First-principles data

crystal; symmetry; system; experiment; method; remark; result
face-centered cubic Pb; -; -; longitudinal speed of sound = 1.96 km/s (298 K), transverse speed of sound = 0.7 km/s (isotropic), Debye temperature = 105 K (0 K, from elastic constants); LAK; -; "P-wave velocity 2.13 km s⁻¹; transverse sound velocity v_t 0.972 km s⁻¹; Debye temperature 98.3 K"
scheelite-type KIO4; -; -; formation enthalpy = -112.8 kcal/mol (298 K); HSEsol; -; formation energy -0.67 eV atom⁻¹
Fe3P; I-4, #82; -; -; vdW-DF-cx; -; V/N 10.8 Å³ per atom
tetragonal Fe2B; I4/mcm, #140; -; saturation moment per atom = 1.27 μB (extrapolated to 0 K); PBE; -; total magnetic moment per atom 1.22 μB per atom
olivine-type Al2BeO4; -; -; refractive index = 1.748 (chrysoberyl, natural mineral), size of the birefringence = 0.009 (chrysoberyl, single crystal, at 589 nm); revPBE; of the electrons alone, at long wavelengths; "index of refraction (n) 1.78; Δn 0.00957"
hexagonal CrSi2; -; structure relaxed at the r²SCAN level; -; RPA; -; atomization energy per atom 4.45 eV atom⁻¹
Ta2Ba3Se9; P21/c, #14; -; volume = 28.37 Å³/atom (273 K, diffraction); vdW-DF-cx; -; V/N 27.6 Å³ per atom
orpiment (As2S3); -; -; formation enthalpy = -85.8 kJ/mol, or -0.178 eV/atom (α, orpiment, 298.15 K); PET-OMATPES (a learned potential that was trained on r2SCAN), at its own relaxed structure and not DFT's; -; formation energy -0.15 eV atom⁻¹
Heusler MnRh2Ge; -; -; a = 5.993 Å (L21, 298 K); B3LYP; -; lattice parameter a 6.130 angstrom
demicheleite-(Br) (BiSBr); -; -; band gap = 1.88 eV (SbSI type); HSE06; -; calculated E_gap 2.82 eV
hexagonal close-packed Tm; -; -; bulk modulus = 44.4 GPa (300 K); r2SCAN, Reuss's bound at 300 K; -; B_0 45 GPa
alpha-MoO3; -; after r2SCAN+rVV10 structural relaxation; band gap = 3.0 eV (orthorhombic layered); HSE06 with spin-orbit coupling; -; calculated E_gap 3.28 eV